CoLa₂SiO₆ in P4/mmm, #123 by MACE-MPA-0 (machine-learned potential) -> shear modulus (Hill average) 69.26 GPa, Young's modulus (Hill average) 181.9 GPa, elastic constant C11 249.3 GPa, elastic constant C12 113.8 GPa, elastic constant C13 117.3 GPa, elastic constant C33 268.1 GPa
wurtzite indium monophosphide in P6₃mc, #186 by PET-MAD-S 1.6 (machine-learned potential) -> shear modulus (Hill average) 29.77 GPa, Young's modulus (Hill average) 77.51 GPa, elastic constant C11 108.0 GPa, elastic constant C12 49.76 GPa, elastic constant C13 35.67 GPa, elastic constant C33 128.8 GPa [experiment: InP (F-43m): shear modulus 34.3 GPa (isotropic average of measured elastic constants); InP (zincblende, F-43m): Young's modulus 93.8 GPa (isotropic polycrystal average)]
Pt₃S₂Se₄ in C2/m, #12 by optB88-vdW (remark: doubtful: it relaxed to a cell whose proportions differ from the given one's by over 8%) -> shear modulus (Hill average) 30.86 GPa, Young's modulus (Hill average) 75.95 GPa, Poisson's ratio (Hill average) 0.231, longitudinal speed of sound in a polycrystal 3.228 km/s, transverse speed of sound in a polycrystal 1.910 km/s, elastic Debye temperature 228.1 K
Cu6GaPb in Pmm2 by PET-OMAD-S (machine-learned potential) -> shear modulus (Hill average) 34.88 GPa, Young's modulus (Hill average) 94.25 GPa, Poisson's ratio (Hill average) 0.351, longitudinal speed of sound in a polycrystal 3.867 km/s, transverse speed of sound in a polycrystal 1.853 km/s, elastic Debye temperature 260.9 K
ZnTe (zinc telluride) by DFT (LDA) -> shear modulus (Hill average) 26.33 GPa, Young's modulus (Hill average) 68.18 GPa, elastic constant C11 78.19 GPa, elastic constant C12 43.87 GPa, elastic constant C44 35.09 GPa [experiment: shear modulus 23 GPa (polycrystal, 298 K), Young's modulus 61.1 GPa, C11 71.3 GPa (cubic), C12 40.9 GPa (cubic), C44 30.8 GPa (cubic)]
Cu in Fm-3m by DFT (PBEsol) (remark: doubtful) -> shear modulus (Hill average) 61.58 GPa, Young's modulus (Hill average) 165.3 GPa, elastic constant C11 216.8 GPa, elastic constant C12 153.9 GPa, elastic constant C44 96.33 GPa, Poisson's ratio (Hill average) 0.342 [experiment: shear modulus 46 GPa (fcc), Young's modulus 125 GPa (fcc), C11 170 GPa (fcc, single crystal, listed beside 0 K calculations), C12 121.4 GPa (fcc), C44 75.3 GPa, Poisson's ratio 0.34 (fcc, 298 K)]
Zn₄CuMn₃ in Im3̄m, #229 by SevenNet-0 (machine-learned potential) -> shear modulus (Hill average) 18.52 GPa, Young's modulus (Hill average) 51.29 GPa, Poisson's ratio (Hill average) 0.385
rock-salt AgCl in Fm-3m by GFN1-xTB (tight binding) -> shear modulus (Hill average) 8.88 GPa, Young's modulus (Hill average) 25.44 GPa, elastic constant C11 105.2 GPa, elastic constant C12 42.25 GPa, elastic constant C44 2.36 GPa [experiment: shear modulus 7.099 GPa (face centered cubic), Young's modulus 19.98 GPa (face centered cubic), C11 60.1 GPa (NaCl type, single crystal, 298 K), C12 39.08 GPa (single crystal, 20 K, ultrasonic), C44 6.2 GPa (295 K)]